First-principles data

Compound	Space group	System	Theory	Remark	Result	experiment
ordered LaSc1.5Ga0.5N3	Pm	in the Y2Sc3GaN6 lattice	hybrid DFT (HSE06)	-	theoretical band gap Eg 0.8 eV	-
C8H7BrS2	P-1	-	DFT-LDA	-	theoretical Eg (direct) 1.263 eV	-
Cd3HgZn3S7	R3m	-	DFT (PBEsol)	-	directional harmonic mean hole mass ⟨1/mh*⟩⁻¹ 0.341 mₑ	-
Pt6Al8Si	R-3	in the Pt6Ga8Si lattice	DFT (PBEsol)	-	electronic DOS in a window of about ±0.4 eV centered on the Fermi energy 0.191 states/eV per atom	-
Pt5GaAs	P4/mmm	shear strain of +1.5% between the [100] and [001] directions	DFT (PBEsol)	-	electronic DOS in a window of about ±0.2 eV centered on the Fermi energy 0.164 states/eV per atom; total energy per atom referenced to zero strain 0.888 meV/atom; τ 1.221 GPa	-
Cd4Be3S6Se	R3m	-	PET-OMat-S+D3(BJ) (machine-learned potential)	-	lowest zone-centre optic mode frequency (negative when imaginary) 23.00 cm⁻¹	-
KMnC3N3	Fm-3m	-	MN15-L	-	electronic DOS in a window of about ±0.4 eV centered on the Fermi energy 0.213 states/eV per atom; DOS spin polarization near EF -99.95 %; maximum atom-resolved spin moment 1.774 μ_B	-
V2Ni3Pd3	Fmmm	-	MACE-MPA-0 (machine-learned potential)	-	lowest zone-centre optic mode frequency (negative when imaginary) 36.77 cm⁻¹	-
zinc-blende Si0.5Ge0.5	-	uniaxial strain ∥ [001]: -1%	GFN1-xTB (tight binding)	-	total energy per atom referenced to zero strain 0.558 meV/atom; stress along the uniaxial loading direction (positive for tension) -0.757 GPa	-
Ga2STe2	Imm2	+1.5% biaxial strain in the (100) plane, other dimensions held	TASK	doubtful	electron effective mass m* 0.36 mₑ	-
AlB4P4Sb	Imm2	-	optB88-vdW	-	theoretical band gap Eg 0.0 eV	-
VCo	Pm-3m	+3% uniaxial strain along [111]	PBEsol+DMFT	-	maximum dynamically screened moment of a d shell in the paramagnetic state 0.752 μ_B; max. d-shell μ_inst 1.968 μ_B; mass enhancement factor 2.076	-
Hf2Mn3Fe	R-3m	-	DFT (r2SCAN)	doubtful	DOS spin polarization near EF 45.27 %	-
InAl7As7P	Cm	at 6 GPa	DFT (r2SCAN)	-	directional harmonic mean hole mass ⟨1/mh*⟩⁻¹ 0.324 mₑ	-
C5H7F2N5	Pnma	-	HSE06+D3	-	theoretical band gap Eg 4.5 eV	-
Ca2CdAsSb	Cmc21	-	DFT (PBEsol)	-	ΔEf -0.9 eV/atom	-
YAlGaN3	Imm2	-	PET-OMat-S (machine-learned potential)	-	average volume per atom 11 Å3/atom	-
Ge2Bi2Se5	-	two-dimensional structure, under an in-plane biaxial strain of +1%	DFT (PBEsol)	-	IP 5.5 eV	-
As4Se5	P21/m	in the As4S5 lattice	PBEsol+D3	-	theoretical band gap Eg 1.2 eV	-
Sc5PtAg4	P4/mmm	-	MS1	doubtful	electronic DOS in a window of about ±0.2 eV centered on the Fermi energy 0.691 states/eV per atom	-
Li2Sc2SiS6	Cc	-	DFT (PBEsol)	doubtful	directional harmonic mean hole mass ⟨1/mh*⟩⁻¹ 1.698 mₑ	-
HfO3	Cmcm	-0.5% biaxial strain in the (010) plane	r²SCAN+D3(BJ)	-	largest O–ligand distance in the first coordination shell 2.176 Å; lattice strain perpendicular to the (010) planes 0.439 %	-
C4H7BrINTe2	Cc	uniaxial strain ∥ [001]: -1%	hybrid DFT (HSE06)	doubtful	electron effective mass m* 3.78 mₑ	-
Ti2Pt6B	Fm-3m	-	WC	doubtful: it includes the strain energy of another functional's geometry	ΔEf -0.6 eV/atom	-
cesium lead bromide	Cmcm	uniaxial strain ∥ [100]: -2%	DFT (PBEsol)	-	average volume per atom 37 Å3/atom	unstrained CsPbBr3 (Pnma): volume 39.66 Å³/atom (293 K, diffraction)
SrAuAs	P63/mmc	-	vdW-DF3-opt2	-	isotropic shear modulus μ (Hill approximation) 34.83 GPa; Hill-averaged Young's modulus 87.80 GPa; c11 143.2 GPa; c12 62.26 GPa; c13 26.19 GPa; c33 76.12 GPa	-
Bi3SbSe2Te4	Pm	+2% biaxial strain in the (010) plane	r²SCAN+D3(BJ)	-	total energy per atom referenced to zero strain 4.564 meV/atom; average of the two in-plane principal stresses (tension taken as positive) 1.085 GPa	-
BiSbTe2Se2	Cm	-	DFT (PBEsol)	-	electron effective mass m* 0.20 mₑ	-
TiSe	P63/mmc	-	DFT (PBEsol)	-	a-axis lattice constant 3.358 Å; unit-cell parameter c 6.761 Å; ρ_calc 6.381 g/cm³; nearest-neighbor distance averaged over all atoms 2.572 Å	a = 3.572, c = 6.205 Å (NiAs type)
CrAsS4	C2/m	started as C2/m (form 2)	hybrid DFT (HSE06)	-	net magnetic moment μ 0.5 μB/atom	-
SrPtGe3	I4mm	(001) biaxial strain, ε = -3%	DFT (r2SCAN)	-	average volume per atom 20 Å3/atom	-
CsNaTlBi	R3m	-	DFT (r2SCAN)	-	ΔEf -0.4 eV/atom	-